Sr2YLuAg2Se6 (Cm, no. 8); r2SCAN-L (remark: doubtful: it includes the strain energy of another functional's geometry); energy of formation: -1.63 eV/atom
famatinite Cu3SbS4, -2% uniaxial strain along [100]; DFT (PBEsol) (remark: without LO-TO splitting); top optical phonon: 309 cm-1; vs lab value: Cu3SbS4 (I-42m): highest zone-centre phonon 344 cm⁻¹ (film, Raman)
ScNiPdIn (F-43m, no. 216); DFT (PBEsol); lowest optical phonon at the zone centre (negative if imaginary): 106.3 cm⁻¹
zinc-blende BeS, +3% biaxial strain in the (001) plane; DFT (PBEsol); energy relative to the unstrained cell: 12.26 meV/atom; mean in-plane stress, positive in tension: 4.649 GPa
La6AsP3Se2 (C2, no. 5), +1.6% biaxial strain in the (100) plane; hybrid DFT (HSE06); calculated band gap: 0.00 eV
Zr2MoB6 (P6/mmm); SevenNet-0 (machine-learned potential); energy of formation: -0.82 eV/atom
LaAg2Ga2 (I4/mmm, no. 139); revTPSS; density of states within about 0.2 eV of the Fermi level: 0.548 states/eV per atom
Ir3Si2 (P-3m1, no. 164); DFT (PBEsol) (remark: without LO-TO splitting); top optical phonon: 388 cm-1
TiMoAl4 (Amm2, no. 38); hybrid DFT (HSE06); energy of formation: -0.33 eV/atom
ordered Mg0.5Cd0.25Zn0.25O (P-4m2, no. 115), +2% biaxial strain in the (001) plane; SCAN; calculated smallest direct gap: 1.812 eV
GaAl3BAs5 (R3m, no. 160), -0.75% biaxial strain in the (0001) plane; MVS; calculated smallest direct gap: 0.925 eV
AgTi4 (I4/mmm, no. 139); r2SCAN-L; volume: 17.2 Å³/atom